[DFT (PBEsol)] ZrAu in P4/mmm, lithium-for-gold substitution, 1 in 16: electronic density of states near the Fermi level (within about 0.4 eV) = 0.926 states/eV per atom
[r2SCAN+D3(BJ)] Hf₃S₃Se₂Te in P3m1, arsenic-for-tellurium substitution, 1 in 4: electronic density of states near the Fermi level (within about 0.4 eV) = 0.101 states/eV per atom
[HSE06+D3(BJ)] TaZrS₄ in P2/m, antimony-for-sulfur substitution (next to 2 Ta and 1 Zr), 1 in 16 (remark: doubtful: the average over energy may be far from the value at the Fermi level itself, and can even change the other way): electronic density of states near the Fermi level (within about 0.4 eV) = 0.249 states/eV per atom
[hybrid DFT (HSE06)] Sc₂InS₄ in I4₁/amd, oxygen-for-sulfur substitution, 1 in 16: electronic density of states near the Fermi level (within about 0.4 eV) = 0.084 states/eV per atom
[HSEsol] A15 Mo3Sn in Pm-3n, La substituting for Mo, 4.17% La: electronic density of states near the Fermi level (within about 0.4 eV) = 0.446 states/eV per atom
[DFT (PBEsol)] ScFeGe in P4/nmm: electronic density of states near the Fermi level (within about 0.4 eV) = 0.999 states/eV per atom, spin polarisation near the Fermi level = -33.64 %, maximum atom-resolved spin moment = 1.343 Bohr magnetons; vs lab value: ScFeGe (P-62m): ordered moment 0.53 μB (for Fe, at 4 K, by neutron diffraction, on a single crystal)
[r2SCAN+SOC] lead dioxide in Pnma (remark: doubtful: the average over energy may be far from the value at the Fermi level itself, and can even change the other way): electronic density of states near the Fermi level (within about 0.4 eV) = 0.540 states/eV per atom
[DFT (LDA)] Co4Cu in P-6m2, Ag substituting for Cu, 25% Ag: electronic density of states near the Fermi level (within about 0.4 eV) = 1.096 states/eV per atom, spin polarisation near the Fermi level = -31.40 %, net μ_spin per cell = 23.64 Bohr magnetons, maximum atom-resolved spin moment = 1.557 Bohr magnetons
[DFT (PBEsol)] Y₅Co₂Si in Fmmm, iron-for-cobalt substitution (site 1 of 2), 1 in 8: electronic density of states near the Fermi level (within about 0.4 eV) = 1.018 states/eV per atom, spin polarisation near the Fermi level = -0.62 %, net μ_spin per cell = 0.630 Bohr magnetons, maximum atom-resolved spin moment = 0.850 Bohr magnetons
[v2-sregTM] L12 NbIr₃, palladium-for-iridium substitution, 1 in 24: electronic density of states near the Fermi level (within about 0.4 eV) = 0.413 states/eV per atom
[DFT (PBEsol)] Fe₄Al₃B₂ in P4/mmm: electronic density of states near the Fermi level (within about 0.4 eV) = 0.565 states/eV per atom
[hybrid DFT (HSE06)] NdBi₂O₄I in P4/mmm: electronic density of states near the Fermi level (within about 0.4 eV) = 0.000 states/eV per atom, maximum atom-resolved spin moment = 2.924 Bohr magnetons
[DFT (LDA)] V₁₀CuAu in C2/m: electronic density of states near the Fermi level (within about 0.4 eV) = 1.106 states/eV per atom
[DFT (r2SCAN)] tantalum digermanide in P3₂12, nickel-for-germanium substitution, 1 in 18 (remark: doubtful: the average over energy may be far from the value at the Fermi level itself, and can even change the other way): electronic density of states near the Fermi level (within about 0.4 eV) = 0.320 states/eV per atom
[DFT (r2SCAN)] IrRh₇ in Fm3̄m, neutral rhodium vacancy (next to 2 Ir and 10 Rh), 32-atom cell: electronic density of states near the Fermi level (within about 0.4 eV) = 1.298 states/eV per atom
[DFT (PBEsol)] La₂CoZnBi in P4/mmm: electronic density of states near the Fermi level (within about 0.4 eV) = 0.452 states/eV per atom
[MS0] AgCu4Bi in F-43m, Pd substituting for Cu, 1 in 16: electronic density of states near the Fermi level (within about 0.4 eV) = 0.298 states/eV per atom
[DFT (r2SCAN)] Zr₄GaSi in I422, indium-for-gallium substitution, 1 in 4: electronic density of states near the Fermi level (within about 0.4 eV) = 0.774 states/eV per atom
[DFT (r2SCAN)] MgLaCu2Si2 in C2/m: electronic density of states near the Fermi level (within about 0.4 eV) = 0.341 states/eV per atom
[hybrid DFT (HSE06)] TaNbCAs in P63mc, Ti substituting for Ta, 1 in 8: electronic density of states near the Fermi level (within about 0.4 eV) = 0.263 states/eV per atom
[DFT (PBEsol)] ZrV₃C₄ in R3̄m, neutral vanadium vacancy (site 1 of 2), 32-atom cell: electronic density of states near the Fermi level (within about 0.4 eV) = 0.429 states/eV per atom
[DFT (r2SCAN)] Ba2PtPd3Ga4 in C222, Cd substituting for Pd (5-fold site), 1 in 9: electronic density of states near the Fermi level (within about 0.4 eV) = 0.490 states/eV per atom
[DFT (r2SCAN)] Y₅C in R3̄m, neutral yttrium vacancy (site 3 of 3), 24-atom cell: electronic density of states near the Fermi level (within about 0.4 eV) = 1.215 states/eV per atom
[DFT (LDA)] Ba₂RhIr₃Sn₄ in P4̄m2, neutral tin vacancy (site 3 of 3), 30-atom cell: electronic density of states near the Fermi level (within about 0.4 eV) = 0.581 states/eV per atom